Calculated properties

Within LDA, In2PSb (P-4m2) is found to have a mean atomic volume of 29.1 Å3/atom. Within RPBE, InGaAsSb (P3m1) (+1.6% biaxial strain in the (10-10) plane, other dimensions held) is found to have a N(E) within ~0.2 eV of EF of 0.089 states/eV per atom. Within LDA, Ruddlesden-Popper Ba₂ZrS₄ is found to have a lowest ω_opt(Γ) (< 0 if imaginary) of -59.23 1/cm. Within PBE, rhombohedral Sn₂GeSiO₈ (R3m) is found to have a formation enthalpy of -1.66 eV/atom. tetragonal NaLi₂F₃ (I4/mmm) was studied in PBE, where its Hill-averaged shear modulus GH equals 32.24 GPa, its Young's modulus (Voigt–Reuss–Hill average) equals 81.05 GPa, its elastic stiffness constant C11 equals 102.8 GPa, its elastic stiffness constant C12 equals 27.89 GPa and its elastic stiffness constant C13 equals 33.52 GPa. Within RPBE, trigonal ordered WSe₁.₂₅Te₀.₇₅ (P3m1) (-1% uniaxial strain along [1-100]) is found to have a mh* (harmonic average over directions) of 1.002 m0. Within MACE-MPA-0 (machine-learned potential), Mg3Sb2As2P2 (Cmm2) (-0.5% uniaxial strain along [010]) is found to have a strain-induced change in total energy of 0.070 meV/atom and a uniaxial stress σ (positive in tension) of -0.165 GPa. orthorhombic Ta₂O₅ (Cmmm) (+2% biaxial strain in the (100) plane) was studied in PBEsol (remark: doubtful), where its electron band mass equals 0.58 m0. Within r²SCAN, theta-TaN (+3.6% uniaxial strain along [0001], other dimensions held) is found to have a N(E) within ~0.2 eV of EF of 0.028 states/eV per atom, a strain-induced change in total energy of 35.03 meV/atom and a uniaxial stress σ (positive in tension) of 27.95 GPa. orthorhombic Sr₃Ca₃Au₂Hg₂ (Amm2) was studied in PET-OMAD-S (machine-learned potential), where its Hill-averaged shear modulus GH equals 13.54 GPa, its Young's modulus (Voigt–Reuss–Hill average) equals 35.58 GPa, its polycrystalline Poisson's ratio ν (Hill average) equals 0.314, its polycrystalline longitudinal elastic wave velocity vl equals 2.784 km s⁻¹, its shear sound speed (polycrystalline) equals 1.448 km s⁻¹ and its ΘD (elastic) equals 154.8 K. rhombohedral ZrVWC₂ (R3m) (+2.4% biaxial strain in the (0001) plane) was studied in PBEsol, where its length of lattice vector a equals 3.167 Å, its unit-cell parameter c equals 21.38 Å, its mass per unit volume equals 9.394 g/cm³, its average nearest-neighbor distance ⟨dNN⟩ equals 2.141 Å, its minimum first-shell distance around Zr equals 2.230 Å and its distance from Zr to its farthest first-shell neighbor equals 2.230 Å. Within PBEsol, TlAlPAs (R3m) is found to have an elastic stiffness constant C44 of 27.33 GPa, a polycrystalline Poisson's ratio ν (Hill average) of 0.284, a polycrystalline longitudinal elastic wave velocity vl of 4.321 km s⁻¹, a shear sound speed (polycrystalline) of 2.372 km s⁻¹ and a ΘD (elastic) of 269.7 K. Within vdW-DF-cx, zinc-blende Si₀.₅Sn₀.₅ is found to have a mean atomic volume of 27.4 Å3/atom. An atomically thin sheet of GeBiSbTe₄ (-1.5% uniaxial strain along a shortest lattice vector) was studied in PBEsol (remark: doubtful), where its E_vac − E_VBM equals 4.54 eV. monoclinic AgP₂ (P2₁/c) was studied in PBE (remark: without LO-TO splitting), where its highest optical phonon frequency at Γ equals 454 1/cm. Experimentally, SiPd (Pnma) has a volume of 14.51 Å³/atom (diffraction). Within optB86b-vdW, hexagonal SiPd (P6₃/mmc) is found to have a mean atomic volume of 15.7 Å3/atom. Within WC, tetragonal La₃FeAl₂O₉ (P4/mmm) is found to have a net spin moment of 0.16 μB per atom. Within PBE, orthorhombic Co₄HfZrSi₄ (Cmmm) (+1.8% shear strain between [010] and [100]) is found to have a N(E) within ~0.2 eV of EF of 0.507 states/eV per atom, a strain-induced change in total energy of 1.575 meV/atom and a shear stress τ of 2.079 GPa. cubic ZrPtGe (F4̄3m) was studied in LDA, where its elastic stiffness constant C44 equals 80.60 GPa, its polycrystalline Poisson's ratio ν (Hill average) equals 0.331, its polycrystalline longitudinal elastic wave velocity vl equals 4.972 km s⁻¹, its shear sound speed (polycrystalline) equals 2.499 km s⁻¹ and its ΘD (elastic) equals 313.1 K. Within PBE, monoclinic AuGa₂AlP₄ (Pm) is found to have a mean atomic volume of 21.1 Å3/atom. monoclinic TiSiGe (C2/m) (+2.4% biaxial strain in the (001) plane) was studied in optB88-vdW, where its N(E) within ~0.4 eV of EF equals 0.376 states/eV per atom. Ru3Ga4 (C2/m) was studied in PET-MAD-S 1.6 (machine-learned potential), where its Hill-averaged shear modulus GH equals 34.71 GPa and its Young's modulus (Voigt–Reuss–Hill average) equals 94.88 GPa. rhombohedral Mg₂GeSiO₆ (R3) (-1.2% biaxial strain in the (0001) plane) was studied in MACE-MPA-0+D3(BJ) (machine-learned potential), where its strain-induced change in total energy equals 4.141 meV/atom and its mean in-plane stress (negative in compression) equals -5.995 GPa. LiNbO3-type MnTiO₃ (+3% biaxial strain in the (0001) plane) was studied in MACE-MPA-0 (machine-learned potential), where its strain-induced change in total energy equals 20.68 meV/atom and its mean in-plane stress (negative in compression) equals 9.405 GPa.